DFT results

AlLaSi (No. 109) by r2SCAN (remark: without LO-TO splitting) => highest zone-center phonon frequency 417 cm⁻¹ [expt.: highest zone-centre phonon 422 cm⁻¹ (body-centered tetragonal, LaPtGe-type, single crystal, 300 K, polarized Raman spectroscopy)]
CaSr2BaSe4 (No. 10), under uniaxial strain of -3% in the [100] direction by PET-OMAD-S+D3(BJ) (machine-learned potential) (remark: without LO-TO splitting) => highest zone-center phonon frequency 194 cm⁻¹
AgNaK2F6 (No. 225), using the K2NaCuF6 cell parameters by PBEsol (remark: doubtful: the cells may be in different spin or electronic states, so their differences needn't come from the stated change; without LO-TO splitting) => highest zone-center phonon frequency 550 cm⁻¹
Ta4GeC2P (No. 187) by PBEsol (remark: without LO-TO splitting) => highest zone-center phonon frequency 653 cm⁻¹
Sr2SeF2 (No. 139) by LDA (remark: without LO-TO splitting) => highest zone-center phonon frequency 334 cm⁻¹
Ti3AuAl2 (P4/mmm) by PBEsol (remark: without LO-TO splitting) => highest zone-center phonon frequency 321 cm⁻¹
NbRh (P4/mmm), +3.6% shear strain between [100] and [001] by HSE06 (remark: without LO-TO splitting) => highest zone-center phonon frequency 227 cm⁻¹
Al5AgCu4 (No. 123) by PET-OMat-S (machine-learned potential) (remark: without LO-TO splitting) => highest zone-center phonon frequency 265 cm⁻¹
GaN, (10-10) in-plane biaxial strain of +2% by PBE0 (remark: without LO-TO splitting) => highest zone-center phonon frequency 680 cm⁻¹ [expt.: unstrained GaN (P63mc): highest zone-centre phonon 692 cm⁻¹ (300 K, inelastic x-ray scattering)]
RbH2I (No. 59) by SevenNet-0+D3(BJ) (machine-learned potential) (remark: doubtful: it relaxed to a cell whose proportions differ from the given one's by over 8%; without LO-TO splitting) => highest zone-center phonon frequency 4156 cm⁻¹
Bi2O2Se (No. 139) by PET-MAD-S 1.6 (machine-learned potential) (remark: without LO-TO splitting) => highest zone-center phonon frequency 427 cm⁻¹
Li6PO5F (F-43m) by SOGGA (remark: without LO-TO splitting) => highest zone-center phonon frequency 1027 cm⁻¹
ZrIrRhIn (I-4m2) by HSE06 (remark: without LO-TO splitting) => highest zone-center phonon frequency 217 cm⁻¹
rhombohedral Al4C3 (No. 166), (10-10) in-plane biaxial strain of +1% by PBEsol (remark: without LO-TO splitting) => highest zone-center phonon frequency 832 cm⁻¹ [expt.: unstrained Al4C3 (R-3m): highest zone-centre phonon 864.4 cm⁻¹ (powder, Raman)]
Al4Ga3InN8 (No. 160) by PBEsol (remark: without LO-TO splitting) => highest zone-center phonon frequency 835 cm⁻¹
Al3NPAs (No. 44) by PET-OMat-S (machine-learned potential) (remark: without LO-TO splitting) => highest zone-center phonon frequency 503 cm⁻¹
CdLi2SiSe4 (No. 82) by HSE06 (remark: without LO-TO splitting) => highest zone-center phonon frequency 420 cm⁻¹
Mg2Ca2Sr2AsP3 (No. 8) by MACE-MPA-0 (machine-learned potential) (remark: without LO-TO splitting) => highest zone-center phonon frequency 311 cm⁻¹
PtMoW2 (No. 123) by HSE06 (remark: without LO-TO splitting) => highest zone-center phonon frequency 227 cm⁻¹
Al2In3As3Sb2 (No. 160), (10-10) in-plane biaxial strain of +1.5% by PBEsol (remark: without LO-TO splitting) => highest zone-center phonon frequency 342 cm⁻¹
Ga3PtMg (No. 107) by PBEsol (remark: without LO-TO splitting) => highest zone-center phonon frequency 240 cm⁻¹
TiTaNb2N4 (P4mm) by PET-OMat-S (machine-learned potential) (remark: without LO-TO splitting) => highest zone-center phonon frequency 585 cm⁻¹
Ga2BiSbO8 (Cmmm) by BEEF-vdW (remark: without LO-TO splitting) => highest zone-center phonon frequency 701 cm⁻¹
InAlLa2Sr4O2 (No. 139) by HISS (remark: without LO-TO splitting) => highest zone-center phonon frequency 350 cm⁻¹
Sc2Te (No. 164) by MACE-MPA-0 (machine-learned potential) (remark: without LO-TO splitting) => highest zone-center phonon frequency 177 cm⁻¹
Al3NAs2 (No. 119) by PBEsol (remark: without LO-TO splitting) => highest zone-center phonon frequency 486 cm⁻¹
FePd2Cu (P4/mmm), -1.5% uniaxial strain along [001] by HSE06 (remark: doubtful: the cells may be in different spin or electronic states, so their differences needn't come from the stated change; without LO-TO splitting) => highest zone-center phonon frequency 236 cm⁻¹
VTi2Si3 (No. 38), +1.6% (100) biaxial strain, out-of-plane dimension fixed by PET-OMat-S (machine-learned potential) (remark: without LO-TO splitting) => highest zone-center phonon frequency 374 cm⁻¹
ordered Sr0.5Ca0.5Cd (No. 225), using the SrCaAg2 cell parameters by LDA (remark: without LO-TO splitting) => highest zone-center phonon frequency 183 cm⁻¹
MgBa4S5 (No. 166), using the Ba4MgSe5 cell parameters by r2SCAN (remark: without LO-TO splitting) => highest zone-center phonon frequency 264 cm⁻¹
Cu2GeSe2Te (No. 44) by r2SCAN (remark: without LO-TO splitting) => highest zone-center phonon frequency 263 cm⁻¹
SnHg2GeSb4 (No. 82) by PBEsol (remark: without LO-TO splitting) => highest zone-center phonon frequency 203 cm⁻¹